Task: estimate the DFT-r2SCAN result for Cu2Li2NaS3 (R-3m, no. 166).
Answer: minimum plasma energy over polarizations 0.73 eV, flat-surface absorptance averaged over the solar spectrum 65 % and second-largest principal plasma energy ħω_p as a fraction of the largest 1

Q: What does a learned potential, Reuss's bound at 300 K, on a structure that the potential relaxed and DFT didn't give for LuMnRh2 (Fm-3m)?
A: The bulk modulus in the Reuss approximation at 300 K computed with a machine-learned force field is 138.1 GPa.

Q: What does r²SCAN+rVV10 give for Bi2IBr (C2/m, no. 12)?
A: The electron effective mass for density of states calculations is 0.20 mₑ, the smallest principal value of the conduction-band effective mass tensor is 0.15 mₑ, the largest principal value of the conduction-band effective mass tensor is 0.30 mₑ, the energy of the next band above the CBM at the same k-point, relative to the CBM is 0.26 eV, the density of states effective mass of holes m_dh is 0.42 mₑ and the effective hole mass m_h* along the direction of smallest mass is 0.26 mₑ.

Task: estimate the DFT-r2SCAN result for K3Hg6Sn4F23 (C2/m).
Answer: atomic volume 18.0 Å3/atom

Task: estimate the DFT-r2SCAN result for Sr2CoO4 (I4/mmm) (remark: the magnetic order is undecided).
Answer: magnetic moment 0.29 μ_B/atom

Q: What does r²SCAN+rVV10 with independent particles and HSE06's gap give for AgRbBr2 (Cmcm, no. 63)?
A: The high-frequency dielectric constant ε_∞ in the independent-particle approximation is 3.32, the constringence is 20.3, the polarization anisotropy of the absorption onset is 0.37 eV, the theoretical maximum solar cell efficiency for a film 500 nm thick is 2.0 % and the α at λ = 589 nm is 0.00 per μm.

Task: estimate the G₀W₀@r²SCAN result for barium yttrium tantalate (Ba2YTaO6) (Fm-3m, no. 225) (start: r²SCAN).
Answer: smallest vertical quasi-particle gap at the G₀W₀ level with an r²SCAN reference 5.49 eV and r2SCAN-based G0W0 direct–fundamental gap difference 0.00 eV
In the lab, it shows a band gap of 4.6 eV (powder, diffuse reflectance).

Q: What does DFT-r2SCAN give for Ce2N2Te (I4/mmm) (temperature: 300)?
A: The 4-phonon to total scattering rate ratio for heat-carrying modes (phonon BTE, r2SCAN, 300 K) is 13 % and the cutoff MFP giving half of the total lattice thermal conductivity at 300 K by the BTE with the r2SCAN meta-GGA is 17.0 nm.

Task: estimate the r²SCAN+rVV10 result for wurtzite GaAs (P63mc).
Answer: ΔE_f -0.43 eV atom⁻¹
In the lab, GaAs (F-43m) shows a formation enthalpy of -71 kJ/mol (298 K).

Task: estimate the r²SCAN+rVV10 result for Ba2InSbSe5 (Cmc21).
Answer: calculated E_g (direct) 1.62 eV

Q: What does DFT-r2SCAN give for Rh2Nb3Li19Te5 (P4mm, no. 99) (wavelength: 633, thickness: 10)?
A: The minimum plasma energy over polarizations is 0.00 eV, the second-largest principal plasma energy ħω_p as a fraction of the largest is 1, the reflectivity at 633 nm is 31 %, the −Re(ε)/Im(ε) at a wavelength of 633 nm is 0.01, the L* is 58 and the CIE a* is 5.

Q: What does r²SCAN+rVV10 give for lithium hexachlorohafnate (Li2HfCl6) (C2/m, no. 12)?
A: The ΔE_f is -2.18 eV atom⁻¹.